At the EAM (force field) level, cubic Fe4ZrMg in F-43m, #216 shows a G_VRH of 88.03 GPa, a polycrystalline Young's modulus (Hill) of 228.0 GPa, an elastic tensor component C11 of 286.9 GPa, an elastic tensor component C12 of 134.8 GPa, an elastic tensor component C44 of 97.08 GPa and a polycrystalline Poisson's ratio ν (Hill average) of 0.295. According to PBE0, HgZn5Se6 in P3m1 has a calculated energy gap of 1.96 eV. According to r2SCAN, YCoIn5 in P4/mmm has a room-temperature resistivity of 13.5 uOhm cm. At the MVS level, rhombohedral IrZnF6 in R-3, #148 shows a magnetic moment of 0.12 μ_B/atom. According to LDA+SOC, trigonal Hg2Mg2SSe3 in P3m1, #156 has a formation energy of -0.74 eV per atom. According to r2SCAN, rhombohedral SnZnSc2O6 in R3, #146 (remark: without LO-TO splitting) has a highest-frequency Γ mode without LO–TO splitting of 650 1/cm. According to HSE06, monoclinic CuPt2 in C2/c, #15 (constrained to the Al2Cu lattice) has a calculated energy gap of 0.00 eV. According to PBEsol, hexagonal V3N in P6_322, #182 has a DOS near E_F (about ±0.2 eV) of 1.132 states/eV per atom. At the LDA level, Zn3CdSn8 in Pm-3m (remark: doubtful: differences from other cells or methods may come from unequal k-meshes, smearings or other settings) shows a lowest zone-center optical phonon frequency (negative if imaginary) of 39.63 1/cm. According to r2SCAN+SOC, rhombohedral GeSi7C2 in R3m, #160 has a calculated energy gap of 0.00 eV. According to r2SCAN+D3(BJ), TeP2O6F2 in P-3 (-0.5% biaxial strain in the (0001) plane) has a lowest zone-center optical phonon frequency (negative if imaginary) of -39.27 1/cm. According to LDA, tetragonal YMg2 in I4/mmm, #139 has an elastic tensor component C13 of 35.74 GPa, an elastic tensor component C33 of 58.54 GPa, an elastic tensor component C44 of 43.30 GPa, a polycrystalline Poisson's ratio ν (Hill average) of 0.251, a longitudinal acoustic velocity (polycrystalline average) of 4.942 km s⁻¹ and an isotropic aggregate V_S of 2.851 km s⁻¹. At the rMGGAC level, Co2ZnSn in Fm-3m (+1.6% biaxial strain in the (110) plane) (remark: doubtful: the run may have ended in a false, metastable or unconverged electronic or spin state) shows a DOS near E_F (about ±0.2 eV) of 0.509 states/eV per atom, an average Fermi velocity of 5.685 10⁵ m/s, a DOS spin polarization near E_F of -7.00 % and a largest local magnetic moment (spin contribution) of 0.758 Bohr magnetons. At the r2SCAN level, monoclinic AlYO3 in P2_1/m, #11 shows an electron effective mass m* of 0.48 m0. According to rVV10, rhombohedral Ga4InP2Sb3 in R3m, #160 (under an applied pressure of 4 GPa) has a DOS near E_F (about ±0.2 eV) of 0.031 states/eV per atom. According to LDA, NbRh2Al3 in P4/mmm has a cell volume per atom of 14.0 Å^3/atom. According to r2SCAN+D3(BJ), AlIn3Te8 in Cm has a volumetric mass density of 6.063 g/cm^3, an average nearest-neighbor distance of 2.791 Å, a unit-cell edge length a of 24.44 Å, a cell length b of 4.140 Å, a lattice constant c of 7.736 Å and a β (conventional cell) of 103.0 °. According to LDA, CuGa2AsS2 in I-4m2 has a lowest zone-center optical phonon frequency (negative if imaginary) of 69.86 1/cm. According to LDA, α-VSr2O4 (biaxially strained by +3% in the (001) plane, cell otherwise fixed) has a DOS near E_F (about ±0.2 eV) of 0.434 states/eV per atom, a DOS spin polarization near E_F of 80.37 % and a largest local magnetic moment (spin contribution) of 0.638 Bohr magnetons. At the r2SCAN+D3(BJ) level, MgSc2SnN4 in I-42m (remark: without LO-TO splitting) shows a highest-frequency Γ mode without LO–TO splitting of 649 1/cm. At the PBEsol on HSE06 bands + spin-orbit coupling level, CuPt-ordered InAlP2 in R3m (-1% uniaxial strain along [0001]) (remark: doubtful) shows a μ_h along the stress axis at 300 K of 63.76 cm2/V·s. At the r2SCAN level, C40 TaGe2 shows a room-temperature resistivity of 45.7 uOhm cm. Experimentally, it has a resistivity of 70.5 μΩ cm (298 K). According to r2SCAN, orthorhombic WNbB2 in Amm2, #38 has an electron-phonon coupling constant λ of 0.536 and an electronic mean free path at T = 300 K of 7.718 nm. According to optB86b-vdW, cubic Ag2Li6B in Fm-3m, #225 has a cell volume per atom of 15.5 Å^3/atom. At the PBEsol level, cubic Ga4Mn in Im-3m, #229 (biaxially strained by +2% in the (001) plane, cell otherwise fixed) shows a magnetic moment of 0.00 μ_B/atom. At the HSE12+SOC level, trigonal AlGa5Sb4As2 in P3m1, #156 shows a cell volume per atom of 27.2 Å^3/atom. According to PBEsol, YSeO3F in P21/m (-0.75% uniaxial strain along [100]) has a cell volume per atom of 16.4 Å^3/atom. According to r2SCAN, scheelite-type WPbO4 in I4_1/a, #88 has a formation energy of -2.09 eV per atom. In the lab, it shows a formation enthalpy of -1121 kJ/mol (298 K, Kubaschewski's thermochemical tables). According to r2SCAN, tetragonal ScB4N5 in I-4m2, #119 has a DOS near E_F (about ±0.2 eV) of 0.091 states/eV per atom. At the PET-MAD-S 1.6 (machine-learned potential) level, tetragonal IrLaAs in I4_1md, #109 (biaxially strained by -2% in the (100) plane) shows a cell volume per atom of 21.8 Å^3/atom. At the optB86b-vdW level, trigonal SnPb2SSe2 in P-3m1, #164 (biaxially strained by +2% in the (10-10) plane) shows a calculated energy gap of 0.00 eV. At the r2SCAN+D3(BJ)-ATM level, orthorhombic Ag4CaP2 in Cmmm, #65 (biaxially strained by -1.6% in the (001) plane) shows a cell volume per atom of 17.8 Å^3/atom.